{"compound": "monoclinic TaO4Cl", "space_group": "C2, No. 5", "method": "r2SCAN+rVV10", "atomic volume [Å^3/atom]": 14.7}
{"compound": "trigonal Be2SrAs2", "space_group": "P-3m1, No. 164", "method": "derived from a calculation of masses (PBEsol's bands fitted to HSE06's, without spin-orbit coupling)", "HSE06 limited electron DOS mass [m_e]": 1.34}
{"compound": "rhombohedral Nb2CSe2", "space_group": "R-3m, No. 166", "method": "r2SCAN+D4", "atomic volume [Å^3/atom]": 17.5}
{"compound": "monoclinic Tl2Na2SiSe4", "space_group": "C2/c, No. 15", "method": "r2SCAN+rVV10", "ΔH_f [eV/atom]": -0.82}
{"compound": "tetragonal calcium hydride bromide (CaHBr)", "space_group": "P4/nmm, No. 129", "experiment": "volume = 19.62 Å³/atom (diffraction)", "method": "rev-vdW-DF2", "atomic volume [Å^3/atom]": 19.3}
{"compound": "orthorhombic NaKSeS2", "space_group": "Cmc21, No. 36", "method": "r2SCAN+rVV10", "ΔH_f [eV/atom]": -0.88}
{"compound": "rutile-type zirconium dioxide", "space_group": "P42/mnm, No. 136", "experiment": "ZrO2 (baddeleyite, P21/c): density = 5.89 g/cm³; ZrO2 (phase not stated): cohesive energy = 7.573 eV per atom (heats of formation)", "method": "r²SCAN", "density [g/cm3]": 5.30, "energy relative to competing phases [meV atom⁻¹]": 62, "energy of cohesion [eV/atom]": 7.47}
{"compound": "orthorhombic BaSbSe2I", "space_group": "Pnma, No. 62", "method": "r2SCAN+rVV10", "magnetic moment per atom [Bohr magnetons per atom]": 0.00}
{"compound": "natrolite (Na2Al2Si3O10·2H2O)", "experiment": "volume = 12.29 Å³/atom (293 K, diffraction)", "method": "r²SCAN", "atomic volume [Å^3/atom]": 12.2}
{"compound": "tetragonal Al2Cu4Pt", "space_group": "I4/mmm, No. 139", "method": "r²SCAN", "atomic volume [Å^3/atom]": 12.7}
{"compound": "Au2HgSn3", "space_group": "P63/mcm", "method": "r2SCAN+rVV10", "magnetic moment per atom [Bohr magnetons per atom]": 0.00}
{"compound": "AsOBr", "space_group": "P21", "method": "r2SCAN+rVV10", "magnetic moment per atom [Bohr magnetons per atom]": 0.00}
{"compound": "trigonal MgTeCl6", "space_group": "P-31c, No. 163", "method": "r2SCAN+rVV10 with independent particles and G0W0's gap, where absorption reaches 1 per μm", "remark": "by direct transitions alone, 0.11 eV above the indirect gap", "optical absorption edge taken at α = 1 μm⁻¹ [eV]": 4.92}
{"compound": "RbScS2", "space_group": "R-3m", "method": "HSE", "calculated smallest direct gap [eV]": 3.69}
{"compound": "orthorhombic Cd2AuCa", "space_group": "Cmcm, No. 63", "method": "PBEsol with the coupling to phonons", "electronic specific heat coefficient γ [mJ/(mol K²)]": 5.38}
{"compound": "monoclinic Rh2WTaSi2", "space_group": "P21/m, No. 11", "method": "DFT-LDA", "TD-DFT optical penetration depth δ_p at λ = 30.4 nm [nm]": 10.5, "TD-DFT optical penetration depth δ_p at λ = 58.4 nm [nm]": 7.4, "TD-DFT reflectivity R at λ = 30.4 nm [%]": 1.38, "TD-DFT reflectivity R at λ = 58.4 nm [%]": 30.2}
{"compound": "monoclinic Dy5S6", "space_group": "C2/m, No. 12", "method": "r2SCAN, from the optical spectrum", "Drude plasma frequency [eV]": 4.53}
{"compound": "rhombohedral Pt2SbTe", "space_group": "R3m, No. 160", "method": "r2SCAN+rVV10", "transport spin polarization (negative if minority spins dominate) [%]": 0.0, "r.m.s. velocity on the Fermi surface [10⁵ m/s]": 9.49, "lowest intraband plasma frequency over all polarization directions [eV]": 4.89, "ρλ product [10⁻¹⁶ Ω m²]": 11.4, "ρλ along the best axis [10⁻¹⁶ Ω m²]": 9.5, "worst-axis ρλ product [10⁻¹⁶ Ω m²]": 19.4}
{"compound": "LaTbC4", "space_group": "C2/m", "method": "r²SCAN", "remark": "4f moments left out", "magnetic moment per atom [Bohr magnetons per atom]": 0.00}
{"compound": "tetragonal thorium oxyselenide (ThOSe)", "space_group": "P4/nmm, No. 129", "experiment": "volume = 19.10 Å³/atom (diffraction)", "method": "HSE", "atomic volume [Å^3/atom]": 19.0}
{"compound": "monoclinic silver bismuth sulfide (AgBiS2)", "space_group": "C2/m, No. 12", "experiment": "AgBiS2 (P-3m1): volume = 22.79 Å³/atom (diffraction)", "method": "r²SCAN", "atomic volume [Å^3/atom]": 22.9}
{"compound": "Ca3MgPd", "space_group": "Pm-3m", "method": "r²SCAN", "solar-weighted absorptance of a planar surface [%]": 25, "plasmonic FOM (−Re ε/Im ε) at 633 nm": 2.29, "reflectance at 633 nm [%]": 80, "visible light transmittance of a film 10 nm thick [%]": 57, "difference in %R between polarizations (λ = 633 nm) [points]": 0, "avg. imaginary dielectric constant from band-to-band transitions (800–2500 nm)": 31.2}
{"compound": "BN", "space_group": "F-43m", "experiment": "formation enthalpy = -266.8 kJ/mol (cubic (c-BN), 298 K, fluorine combustion calorimetry)", "method": "HSE", "ΔH_f [eV/atom]": -1.29}
{"compound": "monoclinic Pt2O3F2", "space_group": "C2/m, No. 12", "method": "r²SCAN", "frequency shift per unit pressure of the highest Gamma-point phonon [cm⁻¹ per GPa]": 4.49, "Grüneisen parameter γ of the highest Γ-point mode": 0.53, "pressure derivative of the highest Raman-active phonon frequency [cm⁻¹ per GPa]": 4.09, "γ_min for Γ-point modes with ω > 50 cm⁻¹": 0.05, "bulk modulus K under hydrostatic loading [GPa]": 84, "highest zone-centre vibrational wavenumber excluding the longitudinal-optical (LO) shift [cm^-1]": 708}